Calculated properties

compound	space group	system	functional	remark	result	lab value
Sc2Ir3Rh3B4	P2/m	Co substituting for Rh (site 1 of 3), 1 in 6	PBEsol	-	N(E) within ~0.4 eV of E_F 0.425 states/eV per atom	-
ordered Hf0.5Ti0.5Te2	Imma, No. 74	Sc_Hf center, 1 in 4	HSE06	-	N(E) within ~0.4 eV of E_F 0.182 states/eV per atom	-
Ga3B15P16O2	Cm, No. 8	middle pair	r²SCAN	-	N(E) within ~0.4 eV of E_F 0.014 states/eV per atom	-
Li5IrO4	C2/m, No. 12	neutral H_i center, 30-atom cell	MS1	-	N(E) within ~0.4 eV of E_F 0.190 states/eV per atom; spin polarisation near the Fermi level -84.29 %; total spin magnetic moment of the cell 5 μ_B; maximum spin magnetic moment on a single atom 1.353 μ_B	-
ZrNbAlC	P63mc, No. 186	Mo_Nb center, 1 in 8	r²SCAN	-	N(E) within ~0.4 eV of E_F 0.354 states/eV per atom	-
Fe3Al	I4/mmm, No. 139	Pb_Al center, 1 in 8	HSE06	doubtful: the cells may be in different spin or electronic states, so their differences needn't come from the stated change	N(E) within ~0.4 eV of E_F 0.375 states/eV per atom; spin polarisation near the Fermi level -31.47 %; total spin magnetic moment of the cell 65.07 μ_B; maximum spin magnetic moment on a single atom 2.943 μ_B	-
HfTa5C6	P-3m1, No. 164	W_Hf center, 1 in 4	HSE06	-	N(E) within ~0.4 eV of E_F 0.245 states/eV per atom	-
MgRuSi4	Fmmm, No. 69	neutral V_Mg center, 24-atom cell	WC	-	N(E) within ~0.4 eV of E_F 0.234 states/eV per atom	-
L12 Ni3Fe	-	Hf_Ni center, 1 in 24	MS1	-	N(E) within ~0.4 eV of E_F 0.648 states/eV per atom; spin polarisation near the Fermi level -58.55 %; maximum spin magnetic moment on a single atom 3.083 μ_B	-
Zr3Ta4C7	P-1	-	r²SCAN	-	N(E) within ~0.4 eV of E_F 0.254 states/eV per atom	-
HfSnS2Te2	P3m1, No. 156	neutral V_Te center (site 2 of 4), 36-atom cell	HSE06+D3(BJ)	-	N(E) within ~0.4 eV of E_F 0.306 states/eV per atom	-
Sr2IrCuO6	I4/m, No. 87	-	PBEsol	not the ground state	N(E) within ~0.4 eV of E_F 0.503 states/eV per atom; spin polarisation near the Fermi level 14.29 %; maximum spin magnetic moment on a single atom 1.034 μ_B	-
RuPtNi2	P4/mmm, No. 123	Fe_Pt center, 1 in 8	PBEsol	-	N(E) within ~0.4 eV of E_F 1.286 states/eV per atom; spin polarisation near the Fermi level -2.40 %; total spin magnetic moment of the cell 2.912 μ_B; maximum spin magnetic moment on a single atom 2.848 μ_B	-
Ag2Cu3AuI8	C2, No. 5	-	OFR2	-	N(E) within ~0.4 eV of E_F 0.780 states/eV per atom	-
Sr3NiAg	P-1, No. 2	neutral B_i center, 30-atom cell	PBEsol	-	N(E) within ~0.4 eV of E_F 0.784 states/eV per atom	-
wolframite-type FeWO4	-	-	r2SCAN+rVV10	-	N(E) within ~0.4 eV of E_F 0.234 states/eV per atom; spin polarisation near the Fermi level -95.38 %; maximum spin magnetic moment on a single atom 3.549 μ_B	ordered moment = 4.75 μB (for Fe, 30 K, neutron powder diffraction)
CaTi2O4	Cmcm, No. 63	Lu_Ca center, 1 in 6	r²SCAN	-	N(E) within ~0.4 eV of E_F 0.434 states/eV per atom	-
D022 NbAl3	-	Sn_Nb center, 1 in 9	OFR2	-	N(E) within ~0.4 eV of E_F 0.294 states/eV per atom	-
Ca4Ir	Pm-3m, No. 221	Co_Ir center, 1 in 8	vdW-DF2	-	N(E) within ~0.4 eV of E_F 0.726 states/eV per atom	-
MnGaGe	P4/nmm	Re substituting for Mn, 1 in 8	AM05	-	N(E) within ~0.4 eV of E_F 0.571 states/eV per atom; spin polarisation near the Fermi level -16.27 %; total spin magnetic moment of the cell 16.2 μ_B; maximum spin magnetic moment on a single atom 2.371 μ_B	-
VRu4Si3	P4/mmm, No. 123	-	PBEsol	-	N(E) within ~0.4 eV of E_F 0.534 states/eV per atom; spin polarisation near the Fermi level 52.26 %; maximum spin magnetic moment on a single atom 0.904 μ_B	-
2H-TaS2	-	Hf_Ta center, 12.5% Hf	HSE06+D3(BJ)	doubtful: the cells may differ in a second way, such as a distortion that only some of them made, so their differences needn't come from the stated change	N(E) within ~0.4 eV of E_F 0.367 states/eV per atom	-
MgLa2Y	C2/m	neutral La vacancy (13-fold site), 32-atom cell	r2SCAN+SOC	-	N(E) within ~0.4 eV of E_F 1.237 states/eV per atom	-
Mn2Ag13Bi6O18	R3m, No. 160	far pair	HSE06	-	N(E) within ~0.4 eV of E_F 0.001 states/eV per atom; total spin magnetic moment of the cell 7 μ_B; maximum spin magnetic moment on a single atom 4.090 μ_B	-
SrNi12B6	R-3m, No. 166	Au_Ni center (3-fold site), 4.17% Au	HSE06	-	N(E) within ~0.4 eV of E_F 0.320 states/eV per atom	-
TiAl3N4	I4/mmm, No. 139	-	TPSS	-	N(E) within ~0.4 eV of E_F 0.268 states/eV per atom	-
Ti4Si3Ge	P2/m	neutral Ge vacancy, 32-atom cell	r²SCAN	-	N(E) within ~0.4 eV of E_F 0.615 states/eV per atom	-
Hf3TaSiGe	Aem2, No. 39	-	HSE06	-	N(E) within ~0.4 eV of E_F 0.327 states/eV per atom	-
Si4C3Sn	Cm, No. 8	-	SCAN+rVV10	-	N(E) within ~0.4 eV of E_F 0.108 states/eV per atom	-
Pd5AuAs	P4/mmm	neutral As vacancy, 28-atom cell	r2SCAN+SOC	-	N(E) within ~0.4 eV of E_F 0.697 states/eV per atom	-
Zr2Ti3RuN6	C2/m, No. 12	C_N center (site 1 of 2), 16.7% C	LDA	-	N(E) within ~0.4 eV of E_F 0.567 states/eV per atom	-
MoPt4Ni3	C2/m, No. 12	-	PBEsol	doubtful: it relaxed to a cell whose proportions differ from the given one's by over 8%	N(E) within ~0.4 eV of E_F 1.350 states/eV per atom; spin polarisation near the Fermi level -9.89 %; maximum spin magnetic moment on a single atom 0.274 μ_B	-